CsCl-type TiRu by DFT (r2SCAN) -> average DOS within approximately ±0.2 eV of the Fermi level 0.225 states/eV per atom, mean carrier speed at the Fermi energy 7.494 10⁵ m/s, isotropically averaged Drude plasma energy 4.734 eV, directionally averaged resistivity–mean free path product 16.37 10⁻¹⁶ Ω m²
c-BN, -3% axial strain in the [110] direction by HSE06@PBE -> calculated direct gap E<sub>g</sub>,dir 10.08 eV [experiment: BN (hexagonal (layered), P63/mmc): smallest direct gap 6.42 eV (film, 300 K, photocurrent excitation spectroscopy)]